Calculated properties

Compound & Symmetry & Case & experiment & Theory & Theoretical E$_g$ (direct) [eV] \\
\hline
AlRb$_2$H$_5$ & P4/mmm & - & - & evGW0@r2SCAN & 5.391 \\
Al$_2$AuAgO$_4$ & P-6m2 & uniaxially strained by +3% along [0001] & - & DFT-HSE06 & 2.970 \\
LaBa$_2$SbO$_6$ & R-3 & - & - & DFT-PBEsol & 4.117 \\
Li$_2$CsCl$_2$I & P2$_1$/m & - & - & GW (G0W0 from r2SCAN) & 7.494 \\
bixbyite Ga$_2$O$_3$ & - & under 6 GPa pressure & Ga2O3 (β, C2/m) at ambient pressure: smallest direct gap = 4.9 eV (ARPES) & DFT-r2SCAN & 3.596 \\
AlP & P4$_2$/mnm & +1.5% biaxial (100) strain at constant perpendicular cell length & unstrained AlP (F-43m): smallest direct gap = 3.62 eV (experimental value from Madelung's handbook) & rSCAN & 2.092 \\
Al$_2$MgO$_4$ spinel & Fd-3m & uniaxially strained by +1.6% along [110] & - & DFT-HSE06 & 7.076 \\
HgCdS$_2$ & Pmc2$_1$ & - & - & SCAN+rVV10 & 0.569 \\